Calculated properties

| crystal | symmetry | case | theory | remark | result | measured |
|---|---|---|---|---|---|---|
| half-Heusler LiMgAs | - | -0.75% uniaxial strain along [001] | GW (G₀W₀@PBE) | - | calculated smallest direct gap 2.537 eV | - |
| Sn2Si4CGe5 | P1 | - | GFN1-xTB (tight binding) | - | lowest optical phonon at the zone centre (negative if imaginary) 35.22 cm⁻¹ | - |
| α-germanium monotelluride | - | -1.5% biaxial strain in the (0001) plane | GGA-PBEsol | - | calculated band gap 0.20 eV | unstrained GeTe (R3m): optical gap 0.5 eV |
| HfNi2Si2 | I4/mmm | at 9 GPa | MS2 | - | calculated band gap 0.00 eV | - |
| Ge₃Hf₃N₈ | P6̄ | - | GGA-PBE | - | calculated smallest direct gap 1.500 eV | - |
| LaYTa₂O₈ | P2 | +3% shear strain between [010] and [100] | MACE-MPA-0 (machine-learned potential) | - | energy relative to the unstrained cell 2.151 meV/atom; shear stress 1.702 GPa | - |
| alpha-NiS | P63/mmc | +3.6% biaxial strain in the (0001) plane | AM05 | - | volume 13.2 Å³/atom | unstrained NiS (P63/mmc): volume 13.71 Å³/atom (300 K, diffraction) |
| AlSiGeNbO₈ | I4̄m2 | - | revTPSS | - | hole mass (harmonic mean over directions) 2.266 m_e | - |
| glaserite K₃NaS₂O₈ | - | - | optB88-vdW | - | electron effective mass 0.50 m_e | - |
| TaNbAsP | Imm2 | -0.5% biaxial strain in the (100) plane | GGA-PBE | - | longest distance from Ta to its first shell of neighbours 2.621 Å; strain normal to the (100) plane 0.426 % | - |
| SnGe | Pmna | +1% biaxial strain in the (001) plane, other dimensions held | r²SCAN | - | density of states within about 0.2 eV of the Fermi level 0.070 states/eV per atom; energy relative to the unstrained cell 1.824 meV/atom; mean in-plane stress, positive in tension 1.163 GPa | - |
| SiGe | Ama2 | +1.6% uniaxial strain along [100], other dimensions held | PBE0 | - | calculated band gap 1.63 eV | Si0.5Ge0.5 (alloy, amorphous): optical gap 1.43 eV (film, hydrogenated a-Si,Ge:H, about 50 at.% Ge, magnetron sputtered, Tauc plot) |
| Ga₂AlNAs₂ | Cm | - | r²SCAN | - | density 5.010 g/cm³; mean distance to the nearest neighbour 2.112 Å; lattice constant a 12.37 Å; lattice constant b 3.744 Å; lattice constant c 5.200 Å; β of the conventional cell 114.6 ° | - |
| Ga4NPAs2 | I-4 | - | PET-OMAD-S (machine-learned potential) | - | volume 18.6 Å³/atom | - |
| SnSSe | Cm | -2% biaxial strain in the (001) plane | r2SCAN+D3(BJ) | - | longest distance from S to its first shell of neighbours 2.611 Å; strain normal to the (001) plane 1.276 % | - |
| Mg₂SSe | P3m1 | at 1 GPa | GGA-PBE | - | lattice constant a 4.125 Å; lattice constant c 6.632 Å; density 2.713 g/cm³; mean distance to the nearest neighbour 2.483 Å; shortest distance from Se to its first shell of neighbours 2.544 Å; longest distance from Se to its first shell of neighbours 2.585 Å | - |
| Ga3AlAs4 | P3m1 | -1.5% uniaxial strain along [0001] | GW (G₀W₀@PBE) | - | calculated smallest direct gap 1.280 eV | Ga0.75Al0.25As (alloy, F-43m): band gap 1.81 eV (film, 300 K, direct, reflectivity) |
| CdSe | Fm-3m | started as rocksalt | PBE+D4 | doubtful | density of states within about 0.4 eV of the Fermi level 0.169 states/eV per atom | - |
| Ga₄TeSe₂S | P3m1 | - | PBE+D3(BJ) | - | elastic constant C13 11.40 GPa; elastic constant C33 35.33 GPa; elastic constant C44 10.38 GPa | - |
| Pt₂NiCu₃ | P3̄m1 | +2% biaxial strain in the (0001) plane, other dimensions held | GGA-PBE | - | density of states within about 0.2 eV of the Fermi level 0.872 states/eV per atom; spin polarisation near the Fermi level -50.87 %; largest spin moment on one atom 0.758 μB; energy relative to the unstrained cell 12.80 meV/atom; mean in-plane stress, positive in tension 7.464 GPa | - |
| VNbS4 | P2/m | - | GGA-PBE | - | density of states within about 0.2 eV of the Fermi level 0.596 states/eV per atom; spin polarisation near the Fermi level 19.77 %; largest spin moment on one atom 0.994 μB | - |
| Ga₃AlP₄ | P3m1 | +2% uniaxial strain along [0001] | GGA-PBEsol | - | hole mass (harmonic mean over directions) 0.275 m_e; energy relative to the unstrained cell 4.104 meV/atom; uniaxial stress, positive in tension 3.342 GPa | - |
| BiCuSO | P4/nmm | - | optB88-vdW | - | volume 16.6 Å³/atom | - |
| LaLuO₃ (lanthanum lutetium oxide) | P3m1 | - | GW (G₀W₀@PBE) | doubtful: the result may have an error that comes from the set-up or the analysis | calculated band gap 4.71 eV | LaLuO3 (Pnma): optical gap 5.6 eV (at an unstated temperature, on a single crystal) |